{"compound": "HfTi3O8", "space_group": "Cmmm", "system": "-0.5% biaxial strain in the (001) plane", "method": "GGA-PBEsol", "lowest optical phonon at the zone centre (negative if imaginary) [cm⁻¹]": -70.62, "mean electronic relative permittivity": 7.046, "long-wavelength refractive index (mean over directions)": 2.654}
{"compound": "Al6N2As3Sb", "space_group": "P3m1", "method": "PBEsol+D3", "calculated band gap [eV]": 0.00}
{"compound": "SiO2", "space_group": "P6222", "system": "+0.5% uniaxial strain along [0001]", "method": "BKS (force field)", "volume [Å³ per atom]": 13.8, "experiment": "unstrained SiO2 (P6222): volume 13.23 Å³/atom (diffraction)"}
{"compound": "Bi2Br3I3", "system": "sheet, +1.2% uniaxial strain in its plane, at right angles to a shortest lattice vector", "method": "r²SCAN", "calculated smallest direct gap [eV]": 3.114}